Simulation summary

- Fe2CoNiB4 in Pm, +3% biaxial strain in the (010) plane: DFT (PBEsol) density of states within about 0.2 eV of the Fermi energy 0.438 states/eV per atom, spin polarization near the Fermi level -45.04 %, maximum atom-resolved spin moment 0.877 μ_B, mean in-plane stress σ∥ (positive = tensile) 11.67 GPa
- Cd3Se2Te in I4/mmm: r2SCAN meta-GGA theoretical band gap Eg 0.00 eV
- WP (tungsten monophosphide) in No. 187: DFT (PBE) mass density 12.17 g/cc, mean nearest-neighbour distance 2.468 Å, lattice parameter a 3.246 Å, unit cell dimension c 3.212 Å, ⟨dNN⟩ (W site, 6-fold coordination) 2.468 Å [experiment: WP (MnP-type, Pnma): density = 12.3 g/cm³]
- TaSi2 (tantalum disilicide) in No. 180, keeping the TaGe2 lattice: PET-OMat-S (machine-learned potential) (remark: without LO-TO splitting) maximum zone-center phonon frequency (no LO-TO splitting) 343 cm⁻¹
- Al5GaP5Sb in No. 8: DFT (PBE) mean atomic volume 22.2 A^3/atom
- paraelectric LiNbO3 in R-3c: DFT-LDA (remark: doubtful) directionally averaged hole effective mass (harmonic mean) 1.657 m₀
- ordered Sc0.25Al0.75N in No. 156: GW (G₀W₀@PBEsol) theoretical band gap Eg 4.44 eV
- ordered ZnS0.2Te0.8 in No. 139: PET-OMat-S (machine-learned potential) K0 29 GPa
- Ge2Si3C3Sn2 in R3m: SevenNet-0 (machine-learned potential) enthalpy of formation 0.30 eV/atom
- ordered Ba0.5Ca0.5TiO3 in No. 38: r2SCAN meta-GGA (remark: without LO-TO splitting) maximum zone-center phonon frequency (no LO-TO splitting) 767 cm⁻¹
- HfCl3 in C2/m: DFT-LDA (remark: doubtful: it includes the strain energy of another functional's geometry) ΔE (vs. P-31m phase) -3.60 meV/atom
- ordered Hf0.5Ti0.5Si2 in No. 38, (010)-plane biaxial strain: -2.4%: DFT (PBE) maximum distance from Hf to its first-shell neighbors 2.987 Å, lattice strain Δd/d0 of the (010) planes 1.782 %
- ordered GaP0.2As0.8 in No. 160, (0001)-plane biaxial strain: +1%: r2SCAN meta-GGA lattice strain Δd/d0 of the (0001) planes -0.431 %
- Ge2K2Se5 in No. 15: DFT-LDA theoretical band gap Eg 1.16 eV
- MoN4Nb2Zr in No. 10: PET-OMat-S (machine-learned potential) mean atomic volume 11.2 A^3/atom
- ordered Sn0.5Si0.5O2 in No. 65, +3% biaxial strain parallel to (010), zero out-of-plane strain: DFT-LDA theoretical lowest direct bandgap 0.857 eV
- ordered Sc0.5Ga0.5N in No. 156, keeping the ScAlN2 lattice: GW (G₀W₀@PBE) theoretical band gap Eg 3.18 eV
- ordered Ga0.75Al0.25As0.25Sb0.75 in No. 160: DFT (PBEsol) (remark: without LO-TO splitting) maximum zone-center phonon frequency (no LO-TO splitting) 318 cm⁻¹
- Nb4VC5 in R-3m, +2% biaxial strain in the (11-20) plane, other dimensions held: RPBE density of states within about 0.2 eV of the Fermi energy 0.443 states/eV per atom
- Hf2Rh in No. 140: r2SCAN meta-GGA density of states within about 0.2 eV of the Fermi energy 1.103 states/eV per atom
- ordered NiP0.5As0.5 in No. 187, (0001)-plane biaxial strain: +2%: DFT-LDA mean atomic volume 12.9 A^3/atom
- S2Se2SnV in No. 156, (0001)-plane biaxial strain: +2.25%: PBE+D3(BJ) lattice parameter a 3.612 Å, unit cell dimension c 11.57 Å, mass density 4.977 g/cc, mean nearest-neighbour distance 2.553 Å, minimum first-shell distance around Sn 2.565 Å, maximum distance from Sn to its first-shell neighbors 2.568 Å
- GeSi2 in P3m1: rev-vdW-DF2 mean atomic volume 21.4 A^3/atom
- Cu in Fm-3m: rVV10 mean atomic volume 12.2 A^3/atom [experiment: volume = 11.50 Å³/atom (diffraction)]
- SnO2 in P42/nmc, on the lattice of ZrO2: PBEsol+SOC theoretical lowest direct bandgap 1.157 eV [experiment: unstrained SnO2 (P42/mnm): band gap = 3.5 eV (approximate)]
- Pb2AsI in Amm2: WC (remark: doubtful: it includes the strain energy of another functional's geometry) enthalpy of formation -0.13 eV/atom
- Ni2GeO4 (nickel orthogermanate) in No. 227, (001)-plane biaxial strain: +1.6%: r2SCAN meta-GGA directionally averaged hole effective mass (harmonic mean) 1.506 m₀, maximum atom-resolved spin moment 1.656 μ_B [experiment: unstrained Ni2GeO4 (cubic, Fd-3m): ordered moment = 2.2 μB (for Ni, 4.2 K)]
- Mo2S3Se in P3m1, +1% uniaxial strain along [1-100]: PBE+D3(BJ) lattice parameter a 3.201 Å, unit cell dimension c 12.21 Å, mass density 5.657 g/cc, mean nearest-neighbour distance 2.421 Å, minimum first-shell distance around Mo 2.397 Å, maximum distance from Mo to its first-shell neighbors 2.526 Å
- ordered Ge0.25Si0.75O2 in No. 71: DFT-LDA theoretical band gap Eg 3.90 eV
- La2Si2O7 (lanthanum pyrosilicate) in No. 11, +1.5% biaxial strain parallel to (001), zero out-of-plane strain: DFT (PBEsol) lowest optical-branch frequency at the BZ center (negative for an imaginary mode) 60.75 cm⁻¹, mean electronic dielectric constant ε∞ 3.358, mean long-wavelength refractive index 1.832 [experiment: unstrained La2Si2O7 (phase not stated): refractive index = 1.762 (at 589 nm, greatest principal value)]
- Cd2AsCl in P3m1: DFT (PBE) (remark: without LO-TO splitting) maximum zone-center phonon frequency (no LO-TO splitting) 198 cm⁻¹
- ordered KTa0.5Nb0.5O3 in No. 123: DFT (PBE) lowest optical-branch frequency at the BZ center (negative for an imaginary mode) -213.6 cm⁻¹